First-principles data

formula  space group  functional  result  measured
orthorhombic MgB4 (magnesium boride)  Pnma, #62  PBE+D3  unit-cell edge length a 5.411 angstrom; lattice parameter b 4.360 angstrom; c lattice constant 7.374 angstrom  a = 5.464, b = 4.428, c = 7.472 Å (diffraction, on the paper's own axes)
beta-FeSi2  -  PBE0  unit-cell edge length a 9.770 angstrom; lattice parameter b 7.647 angstrom; c lattice constant 7.724 angstrom  a = 9.879, b = 7.801, c = 7.837 Å (polycrystal, 295 K, powder X-ray diffraction, on the paper's own axes)
corundum-type V2O3  R-3c, #167  BEEF-vdW  unit-cell edge length a 4.952 angstrom; c lattice constant 14.277 angstrom  a = 4.954, c = 13.989 Å (295 K, powder XRD)
C15 GdRh2  -  HSE06 hybrid DFT  unit-cell edge length a 7.508 angstrom  a = 7.514 Å (MgCu2 type, Gd-rich sample)
orthorhombic Mo2BC  Cmcm, #63  revTPSS  unit-cell edge length a 3.085 angstrom; lattice parameter b 17.373 angstrom; c lattice constant 3.057 angstrom  -
CsCl-type ScRu  -  r2SCAN meta-GGA  unit-cell edge length a 3.197 angstrom  a = 3.203 Å (experimental lattice constant quoted from earlier work)
orthorhombic NaB15 (sodium boride)  Imma, #74  revPBE+D3  unit-cell edge length a 5.779 angstrom; lattice parameter b 10.203 angstrom; c lattice constant 8.319 angstrom  a = 5.847, b = 10.298, c = 8.415 Å (diffraction, on the paper's own axes)
Cs3Sb2Br9  P-3m1  optB88-vdW  unit-cell edge length a 7.864 angstrom; c lattice constant 9.730 angstrom  a = 7.902, c = 9.712 Å (layered vacancy-ordered perovskite, 300 K, powder XRD)
rhombohedral NaBO2  R-3c, #167  rev-vdW-DF2  unit-cell edge length a 11.942 angstrom; c lattice constant 6.357 angstrom  a = 11.925, c = 6.439 Å (X-ray diffraction)
cubic Co-Fe-Ga compound Co2FeGa  Fm-3m, #225  r²SCAN0  unit-cell edge length a 5.861 angstrom  a = 5.751 Å (powder X-ray diffraction)
monoclinic NaAsS2  P2_1/c, #14  revPBE+D3  unit-cell edge length a 5.686 angstrom; lattice parameter b 10.899 angstrom; c lattice constant 5.490 angstrom; lattice parameter β 94.45 °  -
AlB2-type HfB2  -  DFT (PBE)  unit-cell edge length a 3.146 angstrom; c lattice constant 3.493 angstrom  a = 3.141, c = 3.47 Å (ZrB2 type, hexagonal, X-ray diffraction)
Nb4AlC3 MAX phase  -  r²SCAN0  unit-cell edge length a 3.126 angstrom; c lattice constant 24.109 angstrom  a = 3.123, c = 24.109 Å (413 MAX phase)
A15 V3Sn  -  revPBE  unit-cell edge length a 4.990 angstrom  a = 4.931 Å (diffraction)
calcite-type ZnCO3  -  BEEF-vdW  unit-cell edge length a 4.728 angstrom; c lattice constant 15.362 angstrom  a = 4.651, c = 14.977 Å (smithsonite)
orthorhombic ZnSb  -  vdW-DF3-opt2  unit-cell edge length a 6.251 angstrom; lattice parameter b 7.743 angstrom; c lattice constant 8.127 angstrom  a = 6.205, b = 7.746, c = 8.103 Å (orthorhombic ZnSb, 300 K, powder XRD, on the paper's own axes)